Computed values

GGA-PBEsol predicts that Mn5Pb in Cmmm has a longitudinal acoustic velocity (polycrystalline average) of 5.408 km/s, a transverse elastic wave velocity in the polycrystal of 2.992 km/s and a θD from elastic constants of 425.3 K.

SevenNet-0 (machine-learned potential) gives AlB₂N₃ in I4̄m2 (under biaxial strain of +2.25% in the (110) plane) a strain-induced change in total energy of 10.42 meV atom⁻¹ and an average in-plane stress (tensile positive) of 9.896 GPa.

GFN1-xTB (tight binding) gives Al₃BAs₄ in Pmm2 a V/N of 19.3 A^3/atom.

HSE06 hybrid DFT gives SnAgAuBaGe in C2 a softest optical mode frequency at q = 0 (negative if unstable) of 20.63 cm-1.

r2SCAN-L predicts that B2 FeCo has a V/N of 11.3 A^3/atom. As measured, it has a volume of 11.66 Å³/atom (diffraction).

r2SCAN0 gives In2GaAlAs4 in P-4m2 a calculated direct gap Eg,dir of 2.037 eV.

PET-MAD-S 1.6 (machine-learned potential) gives monoclinic Mo₂HfO₈ in C2/c (under biaxial strain of +2% in the (001) plane) a V/N of 13.2 A^3/atom.

GGA-PBEsol gives Ca₂SrBaAs₂O in I4mm (remark: doubtful: two programs disagree under PBEsol; without LO-TO splitting) a highest phonon wavenumber at q = 0 (without LO–TO splitting) of 347 cm-1.

MACE-MPA-0 (machine-learned potential) gives PtSrGe₂ in R3̄m a ΔEf of -0.70 eV atom⁻¹.

TM gives Ac₂SH₄ in R3̄m a V/N of 16.2 A^3/atom.

PET-OMat-S (machine-learned potential) gives ZrHf₃O₈ in C2/m a softest optical mode frequency at q = 0 (negative if unstable) of 81.61 cm-1.

GGA-PBEsol gives Hf2TaN3 in Immm a ΔEf of -1.61 eV atom⁻¹.

GGA-PBEsol gives Ti3N in R-3c a C33 of 290.5 GPa, a C44 of 88.66 GPa, a νH of 0.282, a longitudinal acoustic velocity (polycrystalline average) of 7.596 km/s, a transverse elastic wave velocity in the polycrystal of 4.188 km/s and a θD from elastic constants of 584.6 K.

r2SCAN meta-GGA gives AlSiCN in P3m1 a V/N of 10.4 A^3/atom.

LDA (VWN) predicts that LaAgMgCd4 in P4/mmm has an electronic DOS in a window of about ±0.2 eV centered on the Fermi energy of 0.754 states/eV per atom.

vdW-DF2 predicts that GaZn₂LiSe₄ in I4̄2m has a V/N of 25.4 A^3/atom.